LDA predicts that monoclinic CaRu2S4O2 (space group C2) has a N(E) within ~0.4 eV of EF of 0.643 states/eV per atom.

vdW-DF2 gives cubic SnSi7C8 (space group F-43m) a bulk modulus B of 174 GPa.

PET-MAD-S 1.6 (machine-learned potential) gives orthorhombic zirconium molybdenum silicide (ZrMo2Si6) (space group C222) an E_form of -0.40 eV per atom.

PBEsol+SOC gives rhombohedral manganese metasilicate (space group R-3) (+1.6% biaxial strain in the (0001) plane) a highest spin moment of any atom of 4.384 Bohr magnetons and a largest magnitude of the atomic orbital moment μL of 0.001 Bohr magnetons.

r2SCAN+D3(BJ) predicts that monoclinic SnSiS2Te2 (space group P2_1) has a highest Gamma-point phonon wavenumber of the calculated cell of 525.8 cm-1 and a SiSTe–SnSTe mixing energy (P21/c endmembers as reference) of -0.275 meV/atom.

PBEsol0 predicts that triclinic In2GaAlSb3As (space group P1) has a V/N of 29.2 Å³ per atom.

r2SCAN+rVV10 gives trigonal Ir-Ni compound Ir2Ni (space group P-3m1) (-2% uniaxial strain along [11-20]) a V/N of 12.9 Å³ per atom.

MACE-MPA-0 (machine-learned potential) predicts that orthorhombic calcium cadmium silicide (CaCdSi) (space group Cmcm) (remark: doubtful: it relaxed to a cell whose proportions differ from the given one's by over 8%) has a highest Gamma-point phonon wavenumber of the calculated cell of 264.4 cm-1.

vdW-DF-C09 predicts that orthorhombic calcium silver phosphide (CaAg4P2) (space group Cmmm) (+1.6% biaxial strain in the (001) plane, other dimensions held) has a N(E) within ~0.2 eV of EF of 0.263 states/eV per atom, a total energy per atom referenced to zero strain of 5.928 meV/atom and an average in-plane normal stress (+ tensile, − compressive) of 3.130 GPa.

TASK predicts that trigonal sodium magnesium silver fluoride (NaMgAgF6) (space group P312) (remark: doubtful: a missing or small moment may come from starting with too little spin, or none) has a N(E) within ~0.2 eV of EF of 1.165 states/eV per atom.

Experiment gives unstrained Ti3Co (phase not stated) a band gap of 0 eV (a metal, no gap). r2SCAN-L predicts that orthorhombic Ti-Co compound Ti3Co (space group Immm) (+4.5% shear strain between [100] and [001]) has a calculated bandgap of 0.00 eV.

GGA-PBEsol gives MgPb3S4 (space group C2/m) a calculated bandgap of 0.56 eV.

Experiment gives C (R-3m) at ambient pressure a volume of 8.74 Å³/atom (diffraction). GFN1-xTB (tight binding) gives rhombohedral graphite (carbon) (space group R-3m) (at 1.5 GPa) a V/N of 8.1 Å³ per atom.

GGA-PBEsol gives monoclinic francium potassium chloride (Fr2K3Cl5) (space group C2/m) a bulk modulus B of 15 GPa.

MS-B86bl predicts that rhombohedral Ca-Rh-Pt compound Ca2RhPt3 (space group R-3m) (+6.75% shear strain between [1-100] and [0001]) has a calculated bandgap of 0.00 eV.

r²SCAN gives rhombohedral AlBP2 (space group R3m) (at 2 GPa) (remark: without LO-TO splitting) a highest phonon wavenumber at q = 0 (without LO–TO splitting) of 722 cm-1.